CdPd3O4 (Pm-3n): calculated and measured properties

Volume. Calculations give 12.31 Å³/atom with PBE and 11.93 Å³/atom with r²SCAN. Experiment gives 11.83 Å³/atom (diffraction).

Lattice constant a. Calculations give 5.758 Å with r²SCAN. Experiment gives 5.741 Å (NaxPt3O4 type).